With HSE06 hybrid DFT, we obtain for Li4AgCuP2 (R3m) a calculated Eg of 1.5 eV.
Calculations on rocksalt SmO (under 12 GPa) with GGA-PBE yield a lattice parameter a of 4.882 Å, a density of 9.497 g/cm^3, a mean distance to the closest neighbouring atom of 2.441 Å and a shortest Sm nearest-neighbor distance of 2.441 Å. In experiments on SmO (rock salt, Fm-3m) at ambient pressure, a = 4.941 Å (powder).
With GFN1-xTB (tight binding), we obtain for tetragonal HfSi5N8 (I-4) a cell volume per atom of 11 Å³/atom.
Calculations on orthorhombic Ru4IrCu3Al6 (Amm2) with r2SCAN meta-GGA yield a cell volume per atom of 13 Å³/atom.
Calculations on Ru5Cu3 (Im-3m) (at 8 GPa) with GGA-PBE yield a density of electronic states g(E) within roughly 0.2 eV on either side of the Fermi level of 1.381 states/eV per atom, a spin polarization around the Fermi energy of 48.78 % and a largest atomic spin magnetic moment of 1.127 μ_B.
Calculations on magnesite (magnesium carbonate) (under uniaxial strain of +1.2% in the [11-20] direction) with GGA-PBE yield a static relative permittivity of 7. Measurements on unstrained MgCO3 (R-3c) find a static permittivity of 8.1 (298 K).
With GGA-PBEsol, we obtain for trigonal In3Ga2AlN6 (P3m1) ([11-20], [1-100] shear strain component = +1.5%) a mean distance to the closest neighbouring atom of 1.990 Å, a minimum distance from N to its nearest neighbors of 1.868 Å and a d_max from N to its first coordination shell of 2.180 Å.
With GGA-PBE, we obtain for beta-Li2TiO3 (C2/c) a cell volume per atom of 9 Å³/atom. Experimentally, it has a volume of 8.86 Å³/atom (diffraction).
With PET-OMat-S (machine-learned potential), we obtain for CoNiAl (Cm) a bulk modulus B of 167 GPa.
Calculations on a freestanding sheet of diantimony trisulfide (+4.8% uniaxial strain along the shortest lattice vector) with MS2 yield an energy difference ΔE with respect to the unstrained lattice of 12.62 meV per atom and a 2D uniaxial stress σ (positive in tension) of 3.219 N/m.
Calculations on NaTl-type LiCd with r2SCAN meta-GGA yield a frequency of the lowest Γ-point optical mode (negative values denote imaginary frequencies) of 114.6 cm^-1.
With GGA-PBE, we obtain for γ′-Fe2Ni2N (+2.4% isotropic strain within the (001) plane) a lattice strain Δd/d0 of the (001) planes of -1.541 %.
Calculations on a sheet of Ge2SbScSe5 (-2% biaxial strain in its plane) with HSE06 hybrid DFT (remark: doubtful) yield an electron affinity χ of 3.8 eV.
With Stillinger-Weber (force field), we obtain for Cd7S3Se2Te2 (Imm2) (+1% biaxial strain in the (010) plane) a cell volume per atom of 28 Å³/atom.
Calculations on wurtzite MgTe (P63mc) (-4.5% biaxial strain in the (0001) plane, other dimensions held) with GGA-PBEsol yield a static relative permittivity of 7. When unstrained MgTe (β, wurtzite, P63mc) is measured, the static permittivity is 6.1.
With GGA-PBE, we obtain for rhombohedral Sn2Si3Ge5 (R3m) (under uniaxial strain of -4.5% in the [1-100] direction) a c lattice constant of 51.15 Å, a density of 4.648 g/cm^3, a mean distance to the closest neighbouring atom of 2.465 Å, a minimum distance from Ge to its nearest neighbors of 2.434 Å, a d_max from Ge to its first coordination shell of 2.592 Å and an avg. transverse strain εT of 1.137 %.
With r2SCAN+rVV10, we obtain for antiperovskite Ca3SnO (Pm-3m) a bulk modulus B of 62 GPa.
Calculations on tetragonal GeSi5N8 (I-4) (+1% isotropic strain within the (110) plane) with HSE06@PBE yield a calculated smallest direct gap of 5.041 eV.
With GGA-PBEsol, we obtain for rhombohedral Hf3Ti3N4 (R32) a ΔHf of -1.6 eV/atom.
Calculations on monoclinic SnGe2SiO8 (C2/m) (+3% isotropic strain within the (001) plane) with DFT-LDA yield a calculated Eg of 1.7 eV.
With mBJ, we obtain for monoclinic CSi2O6 (C2) an electron effective mass of 0.60 m_e.
With r2SCAN+D3(BJ), we obtain for tetragonal Rb2SnBrClI4 (I4mm) (with the lattice vectors of Cs2SnBrClI4) (remark: doubtful) a directional harmonic mean hole mass ⟨1/mh*⟩⁻¹ of 0.808 m_e.
With rev-vdW-DF2, we obtain for tetragonal PbMn2GeO6 (P4mm) a density of 6.821 g/cm^3, a mean distance to the closest neighbouring atom of 1.930 Å, a lattice parameter a of 3.722 Å, a c lattice constant of 8.534 Å and a Mn-site bond distance averaged over the first neighbor shell of 1.738 Å.
Calculations on monoclinic Hf2Ta3NbC6 (Pm) (-2% isotropic strain within the (001) plane) with MACE-MPA-0 (machine-learned potential) yield an energy difference ΔE with respect to the unstrained lattice of 19.86 meV per atom and an avg. in-plane stress (+ = tension) of -14.15 GPa.
Calculations on trigonal Ag2PbTiO4 (P-3m1) (under 4 GPa) with GGA-PBEsol yield a magnetic moment per atom of 0.1 μB per atom.
Calculations on hexagonal MnAgP (P-62m) with MACE-MPA-0 (machine-learned potential) (remark: not the ground state) yield a frequency of the lowest Γ-point optical mode (negative values denote imaginary frequencies) of -74.19 cm^-1.
With r2SCAN+rVV10, we obtain for rhombohedral ReSSe (R3m) (remark: doubtful: it includes the strain energy of another functional's geometry) a ΔHf of -0.2 eV/atom.
Calculations on hexagonal B2NAs (P-6m2) with r2SCAN+rVV10 yield a cell volume per atom of 14 Å³/atom.
With GGA-PBE, we obtain for thortveitite-type manganese(II) pyrovanadate (under uniaxial strain of +3% in the [100] direction) a calculated Eg of 0.3 eV. Measurements on unstrained Mn2V2O7 (beta, monoclinic thortveitite-like, C2/m) find a band gap of 1.75 eV (powder, UV-vis diffuse reflectance).
With HSE06@PBE, we obtain for a freestanding sheet of BiInSe3 (biaxial in-plane strain ε = +1.6%) (remark: doubtful) an ionization potential of 6.6 eV.
With PET-OMat-S+D3(BJ) (machine-learned potential), we obtain for orthorhombic arsenic sulfoiodide (Pnma) (+2% isotropic strain within the (001) plane) a cell volume per atom of 27 Å³/atom.
With GW (G0W0 from PBEsol), we obtain for sphalerite-type cadmium(II) telluride a calculated smallest direct gap of 1.133 eV. Experiment gives it a band gap of 1.5 eV (bulk).